Computed values

## cubic vanadium disulfide (Pa-3), +2% biaxial strain in the (001) plane, other dimensions held
GGA-PBEsol results
mean distance to the nearest neighbour: 2.398 Å
shortest distance from S to its first shell of neighbours: 2.398 Å
longest distance from S to its first shell of neighbours: 2.704 Å

## orthorhombic CsFeS2 (Immm), +1.5% uniaxial strain along [010]
GGA-PBE results
remark: doubtful: it relaxed to a cell whose proportions differ from the given one's by over 8%
hole mass (harmonic mean over directions): 1.864 m_e
largest spin moment on one atom: 2.694 μB
energy relative to the unstrained cell: 0.610 meV/atom
uniaxial stress, positive in tension: 0.426 GPa

## hexagonal Co3Ge2Hf3Si (P-6)
MACE-MPA-0 (machine-learned potential) results
lowest optical phonon at the zone centre (negative if imaginary): 80.28 cm⁻¹

## hexagonal gallium phosphide (P6_3mc), on the lattice of GaAs
PBEsol+D3(BJ) results
lowest optical phonon at the zone centre (negative if imaginary): 81.56 cm⁻¹

## Ni8Ge3Si5 (Pm)
LDA results
density of states within about 0.4 eV of the Fermi level: 0.283 states/eV per atom

## orthorhombic MgPbS2 (Pmmn), +2% uniaxial strain along [100]
GGA-PBEsol results
volume: 21.9 Å³ per atom

## rhombohedral cobalt aluminide (R-3m)
GGA-PBE results
remark: doubtful
magnetic moment: 0.66 μB per atom

## tetragonal BiCuOTe (P4/nmm), +2% biaxial strain in the (100) plane
optB88-vdW results
remark: doubtful
density of states within about 0.2 eV of the Fermi level: 0.111 states/eV per atom

## hexagonal Ni2SSe (P-6m2)
GGA-PBE results
density of states within about 0.2 eV of the Fermi level: 0.664 states/eV per atom
shear modulus (Hill average): 13.09 GPa
Young's modulus (Hill average): 37.95 GPa
elastic constant C11: 163.4 GPa
elastic constant C12: 120.2 GPa
elastic constant C13: 95.96 GPa

## antiperovskite Sc3BIn (Pm-3m)
PET-OMAD-S (machine-learned potential) results
volume: 19.9 Å³ per atom
experimental value: volume 18.96 Å³/atom (diffraction)

## hexagonal LiPd (P-6m2)
GGA-PBEsol results
density of states within about 0.2 eV of the Fermi level: 0.324 states/eV per atom
mean Fermi velocity: 7.491 10⁵ m/s
Drude plasma energy (mean over directions): 6.332 eV
Drude plasma energy (in the basal plane): 7.354 eV
Drude plasma energy (along c): 3.481 eV
resistivity times mean free path, ρλ (mean over directions): 10.22 10⁻¹⁶ Ω m²

## tetragonal Ga6KNa3 (I4mm), -3% biaxial strain in the (001) plane
LDA results
calculated band gap: 0.00 eV